DFT results

SevenNet-0 (machine-learned potential) run on ordered ZnSe0.25Te0.75 in P4/mmm, No. 123 finished: B0 = 51 GPa
DD-RSH-CAM run on Sc2MgO4 in Imma, No. 74 finished: theoretical Eg (direct) = 8.042 eV
r2SCAN run on TiW2 in Cmmm, No. 65, at the lattice parameters of W2Mo finished: average nearest-neighbor distance ⟨dNN⟩ = 2.725 Å, average distance from the Ti site to its 8 nearest neighbors = 2.746 Å
HSE06 run on CuK2F2Br2 in C2/m, No. 12 (remark: doubtful: two programs disagree under PBEsol) finished: average distance from the Cu site to its 2 nearest neighbors = 1.842 Å
r2SCAN run on HfScO in P4/nmm, No. 129 finished: mean atomic volume = 15 Å³/atom
LDA run on strontium stannate in Imma, No. 74, strained +6.75% in shear between [001] and [100] finished: strain energy = 8.172 meV atom⁻¹, σ_shear = 3.341 GPa
HSE06+D3(BJ) run on WMo2S4Te2 in Cm finished: theoretical Eg (direct) = 1.854 eV
MS-PBEl run on FeVSb in P6_3/mmc, No. 194, [1-100] axis strained uniaxially by +3% finished: near-Fermi-level density of states (DOS, window half-width ≈ 0.2 eV) = 0.667 states/eV per atom
MACE-MPA-0 (machine-learned potential) run on ZnBeCd2S2Se2 in Pm, No. 6 finished: elastic-constant Debye temperature TD = 259.5 K
LDA (VWN) run on RuLuNaH6 in F-43m, No. 216 finished: theoretical energy band gap = 2.5 eV
r2SCAN run on ordered Ta1.5Nb0.5Au3 in Amm2, No. 38 finished: mean atomic volume = 17 Å³/atom
HSE06 run on lutetium titanate in C2/m, No. 12, [001] axis strained uniaxially by -3% finished: theoretical Eg (direct) = 5.736 eV, strain energy = 5.107 meV atom⁻¹, uniaxial normal stress (compression negative) = -3.741 GPa
HSE06 run on ordered Sn0.25Si0.375Ge0.375 in Pm, No. 6, [001] axis strained uniaxially by -1% finished: theoretical energy band gap = 0.6 eV
PBEsol run on VCu2LiSeS3 in Cm, No. 8 finished: B0 = 28 GPa
AM05 run on Bi2Ca2Sr2S in I4/mmm, No. 139, [001] axis strained uniaxially by -1.5% finished: strain energy = 1.951 meV atom⁻¹, uniaxial normal stress (compression negative) = -1.248 GPa
PBEsol run on ordered Mg1.5Zn0.5SiO4 in R-3m, No. 166 finished: long-wavelength refractive index n∞ averaged over polarisation directions = 1.829, optical birefringence (extraordinary minus ordinary) = -0.032
HSE06 run on MgZr2Ga in P4/mmm finished: mean atomic volume = 20 Å³/atom
PBEsol run on rock-salt barium oxide finished: mean atomic volume = 21 Å³/atom
r²SCAN+D3(BJ)-ATM+SOC run on AgTa8 in I4/mmm, No. 139 finished: near-Fermi-level density of states (DOS, window half-width ≈ 0.2 eV) = 0.821 states/eV per atom
PET-OMat-S (machine-learned potential) run on Zr2SnSe3Te3 in Cm, No. 8 (remark: doubtful: it includes the strain energy of another functional's geometry) finished: ΔHf = -0.8 eV atom⁻¹
HSE06 run on Fe5W3 in P4/mmm, No. 123, pressure: 4.5 GPa (remark: without LO-TO splitting) finished: maximum zone-center phonon frequency (no LO-TO splitting) = 329 1/cm
r2SCAN run on Ga2InB2P5 in R3m, No. 160 finished: mass per unit volume = 4.034 g/cc, average nearest-neighbor distance ⟨dNN⟩ = 2.151 Å, lattice parameter a = 3.658 Å, c-axis lattice parameter = 45.90 Å, mean first-shell distance ⟨R⟩ for the P site = 2.203 Å
SOGGA run on Mo3Ta2Nb in Cmm2, No. 35 finished: mean atomic volume = 16 Å³/atom
PBEsol run on AlCoMn2 in F-43m, No. 216, strained +4.5% in shear between [110] and [001] (remark: doubtful) finished: maximum local spin moment = 2.368 μB, strain energy = 11.33 meV atom⁻¹, σ_shear = 7.167 GPa
r2SCAN run on SnZnCu2SeSTe2 in Cm, No. 8 finished: ΔHf = -0.4 eV atom⁻¹
r2SCAN run on BaZnGe in P63/mmc finished: mass per unit volume = 5.516 g/cc, average nearest-neighbor distance ⟨dNN⟩ = 2.881 Å, lattice parameter a = 4.424 Å, c-axis lattice parameter = 9.781 Å, average distance from the Zn site to its 3 nearest neighbors = 2.554 Å; vs experiment: a = 4.457, c = 9.655 Å (diffraction)
r2SCAN run on RbKTl2Br4 in P2/m (remark: doubtful) finished: hole effective mass (harmonic mean over directions) = 1.226 m_e
PBEsol run on Ba6Te2S3Se in C2, No. 5 finished: ΔHf = -2.0 eV atom⁻¹
PBEsol run on ordered Ge0.5Si0.5O2 in Cmmm, No. 65, strained +4.5% in shear between [001] and [100] (remark: without LO-TO splitting) finished: maximum zone-center phonon frequency (no LO-TO splitting) = 875 1/cm
HSE06 run on TiCrSi3C5 in P3m1, No. 156, -1% isotropic strain within the (0001) plane finished: maximum local spin moment = 2.092 μB, strain energy = 3.358 meV atom⁻¹, average in-plane stress (σxx + σyy)/2 (tensile > 0) = -4.925 GPa
r2SCAN run on NaGaS2 in I-42d, on the lattice of AgGaS2 finished: wavenumber of the lowest-lying optical phonon at the Brillouin zone centre (negative if imaginary) = 58.48 1/cm, orientationally averaged electronic relative permittivity εr,∞ = 4.227, long-wavelength refractive index n∞ averaged over polarisation directions = 2.056, optical birefringence (extraordinary minus ordinary) = 0.102
HSE06 run on RhNbSb in F-43m, No. 216 finished: near-Fermi-level density of states (DOS, window half-width ≈ 0.2 eV) = 1.060 states/eV per atom